CsAgCl₂ (#129) by LDA => atomic volume 28.2 Å3/atom; vs measured: CsAgCl2 (Cmcm): volume 29.84 Å³/atom (diffraction)
α-V₂O₅, substitutional yttrium on the vanadium site (Y_V), 1 out of 8 by DD-RSH-CAM => computed maximum gap around the Fermi energy 3.981 eV, computed energy gap between occupied and unoccupied states 3.981 eV, total magnetization of the cell 2 Bohr magnetons, maximum local spin moment 1.425 Bohr magnetons; vs measured: undoped V2O5 (Pmmn): band gap 2.23 eV